Calculated properties

1. hexagonal SiGe in P6₃/mmc, -2.4% strain applied along the [11-20] axis: Tersoff (force field) (remark: without LO-TO splitting) highest phonon wavenumber at q = 0 (without LO–TO splitting) 505 1/cm [measured: Si0.5Ge0.5 (diamond-type random alloy, Fd-3m): highest zone-centre phonon = 490 cm⁻¹ (film, 300 K, Raman scattering)]
2. orthorhombic HfGeO₄ in Cmmm, +5.4% shear deformation between [001] and [100]: MACE-MPA-0+D3(BJ) (machine-learned potential) (remark: without LO-TO splitting) highest phonon wavenumber at q = 0 (without LO–TO splitting) 785 1/cm
3. CdZnSe2 in P3m1: Stillinger-Weber (force field) (remark: without LO-TO splitting) highest phonon wavenumber at q = 0 (without LO–TO splitting) 318 1/cm
4. tetragonal LiInO₂, -2% strain applied along the [001] axis: PET-OMAD-S (machine-learned potential) (remark: without LO-TO splitting) highest phonon wavenumber at q = 0 (without LO–TO splitting) 547 1/cm
5. trigonal HgO in P3₂21, +0.75% (0001) biaxial strain: MACE-MPA-0+D3(BJ) (machine-learned potential) (remark: without LO-TO splitting) highest phonon wavenumber at q = 0 (without LO–TO splitting) 554 1/cm
6. tetragonal Sc₄AlN₅ in I4/mmm: r2SCAN meta-GGA (remark: without LO-TO splitting) highest phonon wavenumber at q = 0 (without LO–TO splitting) 792 1/cm
7. trigonal Al₂NP in P3m1: DFT (PBEsol) (remark: without LO-TO splitting) highest phonon wavenumber at q = 0 (without LO–TO splitting) 643 1/cm
8. 4H-Ge: PET-MAD-S 1.6 (machine-learned potential) (remark: without LO-TO splitting) highest phonon wavenumber at q = 0 (without LO–TO splitting) 288 1/cm [measured: Ge (diamond, Fd-3m): highest zone-centre phonon = 300.7 cm⁻¹ (single crystal, 298 K, Raman scattering)]
9. tetragonal AuPt in P4/mmm: DFT (PBEsol) (remark: without LO-TO splitting) highest phonon wavenumber at q = 0 (without LO–TO splitting) 175 1/cm
10. rhombohedral InGa₅P₄ in R3m: SevenNet-0 (machine-learned potential) (remark: without LO-TO splitting) highest phonon wavenumber at q = 0 (without LO–TO splitting) 328 1/cm
11. orthorhombic CoAgCu in Imm2: PET-OMat-S (machine-learned potential) (remark: without LO-TO splitting) highest phonon wavenumber at q = 0 (without LO–TO splitting) 220 1/cm
12. trigonal Zn₂SSe in P3m1, -1.5% strain applied along the [0001] axis: DFT (PBEsol) (remark: without LO-TO splitting) highest phonon wavenumber at q = 0 (without LO–TO splitting) 309 1/cm
13. TlAlAs2 in P4/mmm: PET-MAD-S 1.6 (machine-learned potential) (remark: without LO-TO splitting) highest phonon wavenumber at q = 0 (without LO–TO splitting) 249 1/cm
14. rhombohedral Bi₂Te₃ in R-3m, -0.8% (0001) biaxial strain: PET-OMAD-S+D3(BJ) (machine-learned potential) (remark: without LO-TO splitting) highest phonon wavenumber at q = 0 (without LO–TO splitting) 140 1/cm [measured: unstrained Bi2Te3 (R-3m): highest zone-centre phonon = 134 cm⁻¹ (single crystal, 298 K, A1g Raman mode, bulk, Raman spectroscopy)]
15. monoclinic SnSi₂O₆ in C2, -1.5% strain applied along the [100] axis: DFT (PBEsol) (remark: without LO-TO splitting) highest phonon wavenumber at q = 0 (without LO–TO splitting) 1054 1/cm
16. trigonal Na₂CoFeO₄ in P-3m1: SevenNet-0 (machine-learned potential) (remark: without LO-TO splitting) highest phonon wavenumber at q = 0 (without LO–TO splitting) 511 1/cm
17. NbSSe, 2D form: DFT-LDA (remark: without LO-TO splitting) highest phonon wavenumber at q = 0 (without LO–TO splitting) 375 1/cm
18. cubic Sn₃N₄ in I-43d: DFT (PBEsol) (remark: without LO-TO splitting) highest phonon wavenumber at q = 0 (without LO–TO splitting) 698 1/cm
19. rock-salt VN in Fm-3m: GFN1-xTB (tight binding) (remark: without LO-TO splitting) highest phonon wavenumber at q = 0 (without LO–TO splitting) 350 1/cm
20. hexagonal SiC in P-6m2: DFT (PBE) (remark: without LO-TO splitting) highest phonon wavenumber at q = 0 (without LO–TO splitting) 858 1/cm [measured: SiC (3-layer polytype, F-43m): highest zone-centre phonon = 795 cm⁻¹ (Raman)]
21. CoNiSi4 in P4/mmm, at 6 GPa: CHGNet 0.3.0 (machine-learned potential) (remark: without LO-TO splitting) highest phonon wavenumber at q = 0 (without LO–TO splitting) 295 1/cm
22. cubic FeTi in Pm-3m: DFT (PBEsol) (remark: without LO-TO splitting) highest phonon wavenumber at q = 0 (without LO–TO splitting) 252 1/cm
23. orthorhombic WRuIrCo in Pmmm, -0.75% strain applied along the [100] axis: optB88-vdW (remark: without LO-TO splitting) highest phonon wavenumber at q = 0 (without LO–TO splitting) 225 1/cm
24. YGaN2 in R-3m: MACE-MPA-0 (machine-learned potential) (remark: without LO-TO splitting) highest phonon wavenumber at q = 0 (without LO–TO splitting) 541 1/cm
25. hexagonal NiS, +3.6% (0001) biaxial strain: DFT (PBE) (remark: without LO-TO splitting) highest phonon wavenumber at q = 0 (without LO–TO splitting) 258 1/cm [measured: unstrained NiS (R3m): highest zone-centre phonon = 370 cm⁻¹ (Raman)]
26. tetragonal SrHfSb₂Te₂ in P4mm: DFT (PBE) (remark: without LO-TO splitting) highest phonon wavenumber at q = 0 (without LO–TO splitting) 142 1/cm
27. tetragonal K₂TaNbO₆ in P4/mmm, +2% (001) biaxial strain: DFT (PBEsol) (remark: without LO-TO splitting) highest phonon wavenumber at q = 0 (without LO–TO splitting) 838 1/cm
28. rhombohedral Cd₃Ga₂O₆ in R3m: DFT (PBEsol) (remark: without LO-TO splitting) highest phonon wavenumber at q = 0 (without LO–TO splitting) 564 1/cm
29. rhombohedral InGaP₂ in R-3m: CHGNet 0.3.0 (machine-learned potential) (remark: without LO-TO splitting) highest phonon wavenumber at q = 0 (without LO–TO splitting) 212 1/cm [measured: InGaP2 (alloy, F-43m): highest zone-centre phonon = 372 cm⁻¹ (infrared transmission)]
30. monoclinic Cd₁₀SSe₉ in Cm: SevenNet-0 (machine-learned potential) (remark: without LO-TO splitting) highest phonon wavenumber at q = 0 (without LO–TO splitting) 240 1/cm
31. trigonal ZrSi₄C₅ in P3m1: GFN1-xTB (tight binding) (remark: without LO-TO splitting) highest phonon wavenumber at q = 0 (without LO–TO splitting) 829 1/cm
32. LiBiCl6 in R-3: DFT (PBEsol) (remark: without LO-TO splitting) highest phonon wavenumber at q = 0 (without LO–TO splitting) 269 1/cm